Calculated properties

Bi4Ti3O12 [I4/mmm], electrons | HSE06 + SOC | peak thermoelectric power factor per relaxation time at 300 K: 4.7 ×10¹⁰ W/(m K² s) | peak thermoelectric power factor per relaxation time at 600 K: 13 ×10¹⁰ W/(m K² s) | peak thermoelectric power factor per relaxation time at 900 K: 23 ×10¹⁰ W/(m K² s)
La3GaO6 [Cmc21, #36] | r2SCAN | largest longitudinal component of the piezoelectric stress tensor in any direction: 0.09 C m⁻² | maximum longitudinal piezoelectric coefficient d_33*: 1.8 pC/N | largest shear piezoelectric strain coefficient: 4.9 pC/N | absolute value of the hydrostatic piezoelectric charge coefficient: 1.9 pC/N | maximum longitudinal piezoelectric voltage coefficient: 11.6 mV m/N | maximum k_t²: 0.0 %
Ba3TiO5 [I4/mcm, #140], electrons | r2SCAN + SOC | thermoelectric power (TEP) at 900 K with doping of 1e+18 per cubic centimetre: -747 μV K⁻¹ | thermoelectric power (TEP) at 900 K with doping of 1e+19 per cubic centimetre: -549 μV K⁻¹ | thermoelectric power (TEP) at 900 K with doping of 1e+20 per cubic centimetre: -351 μV K⁻¹ | thermoelectric power (TEP) at 900 K with doping of 1e+21 per cubic centimetre: -152 μV K⁻¹
MnFeV4O12 [C2, #5] | r2SCAN+U and HSE06 | largest longitudinal component of the piezoelectric stress tensor in any direction: 0.11 C m⁻² | maximum longitudinal piezoelectric coefficient d_33*: 2.2 pC/N | largest shear piezoelectric strain coefficient: 8.5 pC/N | absolute value of the hydrostatic piezoelectric charge coefficient: 0.9 pC/N | maximum longitudinal piezoelectric voltage coefficient: 26.1 mV m/N | maximum k_t²: 0.2 %
cubic Rb2MnF6 | r2SCAN+U (remark: without LO-TO splitting) | highest-frequency Γ mode without LO–TO splitting: 623 cm-1 [measured: highest zone-centre phonon = 630 cm⁻¹ (powder, infrared absorption in Nujol mull)]
CuAl3As2Se2 [P-4m2, #115] | r2SCAN | highest electromechanical coupling k² in the thickness-shear mode: 0.0 % | max. e31,f (clamped film): 0.01 C m⁻² | (e_31,f²/ε)_max: 0 GPa
AgNiAuO4 [Imma, #74], at 300 K | r2SCAN+U | ω at 50% κ_ph accumulation: 41 cm-1 | ω at 90% κ_ph accumulation: 184 cm-1
TaRhGe [F-43m, #216] | r2SCAN | conduction-band Fröhlich electron–phonon coupling constant: 0.184 | polaron binding energy E_pol (electron): 6.2 meV | e⁻ polaron eff. mass: 0.28 m₀ | mean energy of the longitudinal polar phonons: 34 meV
CuCr5Se8 [F-43m] | r2SCAN | average on-site force constant of Cu: 71 N/m | average on-site force constant of Cr: 145 N/m | average on-site force constant of Se: 123 N/m
CdSnGeAsP [P1, #1], electrons | r2SCAN + SOC (remark: The undoped crystal's own electrons and holes change the coefficient by 10 μV/K or more up to 10²⁰ per cm³ at 300 K, up to 10²⁰ at 600 K and up to 10²⁰ at 900 K, and the second set's often at heavier doping and lower temperature too. Those values hang on the overlap, and on giving electrons and holes the same relaxation time. r2SCAN can close a real gap. HSE06 gives these bands a gap of 0.04 eV) | thermoelectric power (TEP) at 900 K with doping of 1e+18 per cubic centimetre: -37 μV K⁻¹ | thermoelectric power (TEP) at 900 K with doping of 1e+19 per cubic centimetre: -42 μV K⁻¹ | thermoelectric power (TEP) at 900 K with doping of 1e+20 per cubic centimetre: -86 μV K⁻¹ | thermoelectric power (TEP) at 900 K with doping of 1e+21 per cubic centimetre: -82 μV K⁻¹
ordered Cd0.5Zn0.5Te0.75Se0.25 [C2, #5], holes | HSE06 + SOC | thermoelectric power (TEP) at 600 K with doping of 1e+18 per cubic centimetre: 556 μV K⁻¹ | thermoelectric power (TEP) at 600 K with doping of 1e+19 per cubic centimetre: 361 μV K⁻¹ | thermoelectric power (TEP) at 600 K with doping of 1e+20 per cubic centimetre: 183 μV K⁻¹ | thermoelectric power (TEP) at 600 K with doping of 1e+21 per cubic centimetre: 64 μV K⁻¹
Sc4ZrN4 [I4/m] | r2SCAN | average on-site force constant of Sc: 214 N/m | average on-site force constant of Zr: 215 N/m | average on-site force constant of N: 181 N/m
Zr3Al3C5 [P63/mmc, #194] | r2SCAN | pressure coefficient dω/dp of the highest optical phonon: 4.6 cm-1/GPa | mode Grüneisen parameter γ(ω_max): 1.20 | minimum mode Grüneisen parameter for frequencies at or above 50 cm-1: 1.07 | bulk modulus (K): 205 GPa [measured: bulk modulus = 202 GPa (ceramic)]
FeGeMoO6 [P42nm, #102], at 600 K | r2SCAN+U | ω at 50% κ_ph accumulation: 91 cm-1 | ω at 90% κ_ph accumulation: 243 cm-1
CoIn3 [P42/mnm, #136] | r2SCAN | maximum phonon energy: 30 meV
CoW2Cl10 [Cc, #9] | r2SCAN+U+rVV10 and HSE06 | elastic constant C44: 5.5 GPa | elastic constant C55: 5.8 GPa | elastic constant C66: 11.2 GPa | elastic constant C15: -0.7 GPa | elastic constant C25: 1.1 GPa | elastic constant C35: 0.8 GPa
Rb2AuBi [Cmcm, #63] | r2SCAN+rVV10 | average on-site force constant of Rb: 23 N/m | average on-site force constant of Au: 67 N/m | average on-site force constant of Bi: 87 N/m
BaSrMgP2 [Cmc21], holes | r2SCAN + SOC | thermoelectric power (TEP) at 300 K with doping of 1e+18 per cubic centimetre: 500 μV K⁻¹ | thermoelectric power (TEP) at 300 K with doping of 1e+19 per cubic centimetre: 311 μV K⁻¹ | thermoelectric power (TEP) at 300 K with doping of 1e+20 per cubic centimetre: 161 μV K⁻¹ | thermoelectric power (TEP) at 300 K with doping of 1e+21 per cubic centimetre: 52 μV K⁻¹
ordered Mg0.25Cd0.5Zn0.25O [Imma, #74], holes | r2SCAN + SOC (remark: The undoped crystal's own electrons and holes change the coefficient by 10 μV/K or more up to 10¹⁸ per cm³ at 900 K, and the second set's often at heavier doping and lower temperature too. Those values hang on the gap, and on giving electrons and holes the same relaxation time. r2SCAN usually makes a gap too narrow. HSE06 gives these bands a gap of 1.92 eV) | thermoelectric power (TEP) at 600 K with doping of 1e+18 per cubic centimetre: 790 μV K⁻¹ | thermoelectric power (TEP) at 600 K with doping of 1e+19 per cubic centimetre: 592 μV K⁻¹ | thermoelectric power (TEP) at 600 K with doping of 1e+20 per cubic centimetre: 395 μV K⁻¹ | thermoelectric power (TEP) at 600 K with doping of 1e+21 per cubic centimetre: 204 μV K⁻¹
TaS3 [P21/m, #11] | r2SCAN+rVV10 | spin-orbit-corrected cohesive energy E_coh: 5.22 eV/atom
2H-CuAlO2 | r2SCAN | phonon cutoff frequency: 881 cm-1 | highest LO phonon frequency at Γ: 881 cm-1 | centroid of the phonon DOS: 420 cm-1 | Debye temperature θ_D from the average phonon frequency: 806 K | largest gap in the phonon spectrum: 0 cm-1 | zero-point energy: 78.1 meV atom⁻¹
SrPdSn3 [I4mm, #107] | r2SCAN (remark: without LO-TO splitting) | highest-frequency Γ mode without LO–TO splitting: 184 cm-1
LaO(O2) [Cmcm] | r2SCAN | ΔE_f: -2.3 eV/atom
alpha-(UO2)2(C2O4)(OH)2·2H2O | r2SCAN+rVV10 and r2SCAN | band center of the strongest IR absorption: 3107 cm-1 | intensity of the strongest IR band: 5948 km/mol | total IR intensity: 23932 km/mol | highest polar longitudinal optical phonon frequency: 3561 cm-1